Calculated properties

We ran r²SCAN on Rb4AuI2Cl in P2/m, #10 (on the lattice of Cs4AuI2Cl) and found that its minimum optical phonon frequency ω_min at the Γ point (imaginary modes negative) is 25.91 1/cm, its one-third of the trace of the high-frequency dielectric tensor is 2.554 and its directionally averaged long-wavelength refractive index is 1.598. We ran DSH on MgTe in F-43m (+1% uniaxial strain along [110]) and found that its calculated minimum direct band gap is 3.670 eV. As measured, unstrained MgTe (F-43m) has a band gap of 3.5 eV (quoted in the Experimental column of Table 1).